AgZn2GaS4 [I-42m] was studied in HSEsol, where its formation energy equals -0.8 eV per atom. Within r2SCAN meta-GGA, Ba3Ga3N5 [#15] is found to have a formation energy of -0.7 eV per atom. ZrMo7 [#123] was studied in r2SCAN meta-GGA, where its formation energy equals 0.0 eV per atom. Within r2SCAN meta-GGA, Mg2Co3Si [P63/mmc] is found to have a formation energy of -0.2 eV per atom. TbNi(SO4)(OH)3 [Pnma] was studied in r2SCAN+U, where its formation energy equals -1.9 eV per atom. Within HSE06 hybrid DFT, wurtzite aluminium nitride is found to have a formation energy of -1.5 eV per atom. Experiment gives AlN (P63mc) a formation enthalpy of -1.66 eV/atom (298 K). ordered K0.8Li0.2NbO3 [#6] was studied in r2SCANh, where its formation energy equals -2.8 eV per atom. Within r2SCAN meta-GGA, Zr4Pt2N [#227] is found to have a formation energy of -1.3 eV per atom. BaCdF4 [#36] was studied in r2SCAN+rVV10, where its formation energy equals -3.3 eV per atom. Within r2SCAN meta-GGA, Zn2In2O5 [Cm] is found to have a formation energy of -1.7 eV per atom. Within r2SCAN meta-GGA, yttrium oxide hydroxide [#11] is found to have a formation energy of -2.9 eV per atom. Zn3Te2Se [#9] was studied in r2SCAN+rVV10, where its formation energy equals -0.6 eV per atom. Within r2SCAN meta-GGA, Rb2Au3Pb [#51] is found to have a formation energy of -0.3 eV per atom. Within r2SCAN meta-GGA, CaNiSn3 [I4mm] is found to have a formation energy of -0.4 eV per atom. Within HSE06+D3, InBrF2 [#12] is found to have a formation energy of -2.0 eV per atom. Within r2SCAN meta-GGA, γ-TiAl [P4/mmm] is found to have a formation energy of -0.4 eV per atom. As measured, TiAl (P4/mmm) has a formation enthalpy of -72.7 kJ/mol.